Q: What does GGA-PBE give for InLiCs<sub>2</sub>I<sub>6</sub> (P4/mmm, no. 123)?
A: The cell volume per atom is 42.7 Å³ per atom.

Task: estimate the MACE-MPA-0 (machine-learned potential) result for Li6CSe (P-6m2).
Answer: cell volume per atom 13.0 Å³ per atom

Measurements on PbS0.5Se0.5 (alloy, Fm-3m) find a band gap of 0.33 eV (300 K).
Q: What does HSE give for ordered PbS<sub>0.5</sub>Se<sub>0.5</sub> (R-3m, no. 166)?
A: The theoretical direct band gap is 0.718 eV.

Q: What does Stillinger-Weber (force field) give for ZnHgTe2 (P-4m2) (+1.5% biaxial strain in the (001) plane, other dimensions held)?
A: The E<sub>strain</sub> is 4.629 meV atom⁻¹ and the half-trace of the in-plane stress tensor (compression negative) is 1.550 GPa.

When TcO2 (P21/c) is measured, the density is 6.9 g/cm³.
Task: estimate the GGA-PBEsol result for TcO<sub>2</sub> (technetium dioxide) (P4<sub>2</sub>/mnm, no. 136).
Answer: length of lattice vector a 4.785 Å, lattice parameter c 2.717 Å, ρ<sub>calc</sub> 6.935 g/cm^3 and ⟨d<sub>NN</sub>⟩ 1.921 Å

Task: estimate the GGA-PBE result for Cu<sub>2</sub>Li (P-3m1, no. 164).
Answer: DOS within ~0.2 eV of E<sub>F</sub> 0.302 states/eV per atom and average band velocity magnitude at E<sub>F</sub> 9.313 10⁵ m/s

Q: What does MACE-MPA-0 (machine-learned potential) give for TaSbO<sub>5</sub> (I4mm, no. 107) (at 12 gigapascals)?
A: The cell volume per atom is 17.3 Å³ per atom.

Task: estimate the GGA-PBEsol result for Y<sub>3</sub>CuS<sub>3</sub>TeSe (P-6, no. 174).
Answer: ρ<sub>calc</sub> 3.391 g/cm^3, ⟨d<sub>NN</sub>⟩ 2.454 Å, length of lattice vector a 9.134 Å, lattice parameter c 4.290 Å and mean distance d<sub>avg</sub> of the 3 nearest atoms from the Cu site 2.182 Å